Crystal  Symmetry  System  Theory  Calculated band gap [eV]  experiment
tetragonal lead mercury hydride Pb₂HgH₆  No. 139  -  DFT-PBE  0.00  -
orthorhombic ordered Ge₀.₂₅Si₀.₇₅O₂  No. 65  +1% biaxial strain in the (001) plane  GW (G0W0 from PBE)  6.48  -
TaNbC  P3m1  +1.5% biaxial strain in the (11-20) plane  DFT-PBE  0.00  -
I-gold monobromide  -  +2% biaxial strain in the (110) plane  HSE06@PBE  2.38  -
InGaN2  Cm  -4.5% uniaxial strain along [001], other dimensions held  HSE06@PBE  1.70  In0.5Ga0.5N (alloy, wurtzite, P63mc): band gap 1.75 eV (film, 295 K, optical absorption)
orthorhombic ordered InP₀.₂₅As₀.₇₅  No. 38  -  DFT-r2SCAN  0.33  -
MoPBr  P-6m2  at 6 GPa  LDA (VWN)  0.00  -
tetragonal Zn₂SnSe₂Te  No. 139  -  DFT-PBE  0.00  -
CrFeO3  R3c  -  PBEsol+U  2.14  CrFeO3 (alloy, R-3c): band gap 1.67 eV (diffuse reflectance at room temperature)
trigonal Al₂NP  No. 156  -2.25% biaxial strain in the (10-10) plane  DFT-PBE  0.00  -
tetragonal strontium iron oxide Sr₂Fe₂O₅  No. 123  no spin  DFT-r2SCAN  0.00  Sr2Fe2O5 (Ima2): band gap 2.0 eV (film, optical transmission edge)
monoclinic SnGe₃Se₂S₂  No. 6  -  rev-vdW-DF2  0.76  -